DFT results

PBEsol predicts that Ba$_{2}$InSbSe$_{5}$ in No. 36 (+2.25% [001] uniaxial strain, lateral dimensions fixed) has an E$_{strained}$ − E$_{unstrained}$ of 2.307 meV/atom and a stress along the uniaxial loading direction (positive for tension) of 1.167 GPa.

PBEsol predicts that a 2D slab of BO$_{2}$N (+1% in-plane uniaxial strain perpendicular to the shortest lattice vector) (remark: doubtful) has a VBM depth below vacuum of 7.51 eV.

SCAN predicts that CdAl$_{4}$As$_{4}$S in No. 160 has an orientationally averaged effective hole mass (harmonic average) of 0.315 mₑ.

PBEsol gives ZnSiCS in P3m1 (on the lattice of CdSiCS) an orientationally averaged effective hole mass (harmonic average) of 0.410 mₑ.

PET-MAD-S 1.6+D3(BJ) (machine-learned potential) gives In2Ga3P5 in C2 a Voigt–Reuss–Hill shear modulus of 42.20 GPa, an E$_{VRH}$ of 106.7 GPa, an isotropic Poisson ratio (VRH) of 0.264, a Vickers hardness H$_{V}$ from an empirical formula of 6.372 GPa, a longitudinal sound velocity v$_{l}$ (polycrystalline) of 5.410 km s⁻¹ and a transverse sound velocity v$_{t}$ of the polycrystalline aggregate of 3.065 km s⁻¹.

MACE-MPA-0 (machine-learned potential) predicts that Th$_{2}$AlAu$_{3}$ in No. 187 (remark: without LO-TO splitting) has a top zone-centre optical mode of 223 cm-1.

PBEsol predicts that InGaSb2 in P3m1 has a softest optical mode frequency at q = 0 (negative if unstable) of 30.94 cm-1.

rigid-ion Morse (force field) gives BaSrZr$_{2}$O$_{6}$ in No. 25 (remark: doubtful) a bulk modulus B of 181 GPa.

r2SCAN+rVV10 gives Lu$_{2}$AsN$_{2}$ in No. 139 (at 2 gigapascals) (remark: doubtful) a D(E) averaged from about 0.2 eV below to about 0.2 eV above E$_{F}$ of 0.384 states/eV per atom.

WC gives B1 ScN (remark: without LO-TO splitting) a top zone-centre optical mode of 311 cm-1. In the lab, ScN (Fm-3m) shows a highest zone-centre phonon of 340.7 cm⁻¹ (film, spectroscopic ellipsometry).

HSE06+D3(BJ) predicts that Cu$_{2}$O in No. 224 (uniaxially strained by -1.5% along [111]) has a computed lowest direct band-gap energy E$_{dir}$ of 2.095 eV. Experiment gives unstrained Cu2O (Pn-3m) a band gap of 2.0 eV (bulk).

PBE+D3(BJ) predicts that Zn3SeTe2 in P3m1 has an orientationally averaged effective hole mass (harmonic average) of 0.213 mₑ.

PBEsol predicts that Ni$_{2}$GeSi in No. 31 (+2% biaxial strain in (010), no Poisson relaxation) has an average nearest-neighbor distance of 2.315 Å, a minimum first-shell distance around Ni of 2.276 Å and a longest Ni bond length in the first coordination shell of 2.834 Å.

CHGNet 0.3.0 (machine-learned potential) gives β-SrSi2 in I41/amd (-1.2% uniaxial strain along [001]) an E$_{strained}$ − E$_{unstrained}$ of 0.447 meV/atom and a stress along the uniaxial loading direction (positive for tension) of -0.417 GPa.

MACE-MPA-0 (machine-learned potential) gives Ga$_{3}$PAs$_{2}$ in No. 156 (uniaxially strained by -1% along [1-100]) an atomic volume of 22.7 A^3/atom.

MACE-MPA-0 (machine-learned potential) gives MoFe$_{2}$Al in No. 225 (remark: without LO-TO splitting) a top zone-centre optical mode of 344 cm-1.

SCAN gives a 2D slab of HfZrS$_{4}$ a VBM depth below vacuum of 6.69 eV.

PBE gives YSc3InN5 in R3m a cell parameter a of 3.286 Å, a unit-cell edge length c of 39.89 Å, a density of 5.457 g/cm³ and an average nearest-neighbor distance of 2.296 Å.

SevenNet-0 (machine-learned potential) predicts that RuFe in No. 166 (remark: not the ground state; without LO-TO splitting) has a top zone-centre optical mode of 239 cm-1.

PBE+D3(BJ) predicts that Ta$_{2}$Mo$_{2}$S$_{5}$Se$_{3}$ in No. 6 (+1% equibiaxial strain in (001)) has an atomic volume of 19.3 A^3/atom.

MACE-MPA-0 (machine-learned potential) predicts that CsAlH$_{4}$ in No. 119 has a softest optical mode frequency at q = 0 (negative if unstable) of -199.0 cm-1.

LDA predicts that Ge$_{2}$As$_{2}$Te$_{5}$ in No. 164 (uniaxially strained by +1% along [11-20]) has an atomic volume of 25.9 A^3/atom.

PBE predicts that InGa$_{2}$B$_{3}$N$_{6}$ in No. 156 (at 1.5 gigapascals) has an orientationally averaged effective hole mass (harmonic average) of 0.980 mₑ.

PBE+U gives Pb$_{2}$FeV$_{2}$O$_{8}$ in No. 11 an atomic volume of 15.8 A^3/atom.

PBE predicts that CdZn$_{3}$O$_{2}$Te$_{2}$ in No. 115 has a density of 6.007 g/cm³, an average nearest-neighbor distance of 2.334 Å, a cell parameter a of 3.983 Å, a unit-cell edge length c of 10.38 Å and a ⟨d⟩ from the O site to its 4 NNs of 2.135 Å.

r2SCAN predicts that Pt$_{2}$Al$_{3}$ in No. 164 (at 8 gigapascals) has an atomic volume of 15.3 A^3/atom.

PBE predicts that Li$_{3}$Cu$_{2}$Zn$_{3}$ in No. 99 has a D(E) averaged from about 0.2 eV below to about 0.2 eV above E$_{F}$ of 0.306 states/eV per atom.

SevenNet-l3i5 (machine-learned potential) predicts that La$_{4}$N$_{2}$S$_{3}$ in No. 58 has an atomic volume of 24.1 A^3/atom.

PBEsol+D3 gives 1T-SnS$_{2}$ (uniaxially strained by -1% along [1-100]) (remark: without LO-TO splitting) a top zone-centre optical mode of 342 cm-1. In the lab, unstrained SnS2 (P-3m1) shows a highest zone-centre phonon of 339 cm⁻¹ (single crystal, room-temperature far-infrared reflectivity).

HSE06 predicts that Al$_{4}$Sb$_{3}$As in No. 38 (+1.6% equibiaxial strain in (001)) has a computed lowest direct band-gap energy E$_{dir}$ of 0.844 eV.

PBE predicts that Fe$_{5}$Ni$_{3}$Pt$_{2}$ in No. 166 has a density of 10.92 g/cm³, an average nearest-neighbor distance of 2.464 Å, a cell parameter a of 4.173 Å, a unit-cell edge length c of 25.57 Å and a ⟨d⟩ from the Ni site to its 8 NNs of 2.525 Å.

PBE0@PBE predicts that CdSnO$_{3}$ in No. 155 (+3% equibiaxial strain in (11-20)) has a computed energy gap of 2.38 eV. In the lab, unstrained CdSnO3 (perovskite) shows a band gap of 3.0 eV.